1. Hf2Ti2VMn6Si (space group P-3m1): r²SCAN bulk elastic modulus 69 GPa
2. lanthanum thorium nitride (LaTh4N5) (space group I4/m): r²SCAN bulk elastic modulus 174 GPa
3. Bi3SbTe6 (space group P21/m): r2SCAN+rVV10 bulk elastic modulus 26 GPa
4. GeMgO3 (space group R-3c): r²SCAN bulk elastic modulus 108 GPa; vs expt.: GeMgO3 (R-3): bulk modulus 180 GPa (single crystal, high-pressure single-crystal X-ray diffraction)